Computed values

[LDA] monoclinic AuCl₃ (space group P2₁/c, monoclinic): V/N = 24 Å3/atom; vs experimental value: volume 26.81 Å³/atom (diffraction)
[BLYP] orthorhombic α-CuSCN: V/N = 18 Å3/atom; vs experimental value: volume 16.53 Å³/atom (diffraction)
[optB88-vdW] hexagonal Be (space group P6₃/mmc, hexagonal): V/N = 8 Å3/atom; vs experimental value: volume 8.11 Å³/atom (diffraction)
[PBE0] orthorhombic SbSeI (space group Pnma, orthorhombic): V/N = 35 Å3/atom; vs experimental value: volume 31.15 Å³/atom (diffraction)
[r2SCAN+D3] orthorhombic BaSn₂S₅ (space group Pccn, orthorhombic): V/N = 25 Å3/atom; vs experimental value: volume 25.21 Å³/atom (293 K, diffraction)
[revPBE+D3] trigonal Se (space group P3₂21, trigonal): V/N = 23 Å3/atom; vs experimental value: volume 26.10 Å³/atom (diffraction)
[PBE+D3] PrH2 (space group Fm-3m): V/N = 14 Å3/atom; vs experimental value: volume 13.99 Å³/atom (diffraction)
[revTPSS] c-Zr₃N₄: V/N = 11 Å3/atom; vs experimental value: volume 10.94 Å³/atom (diffraction)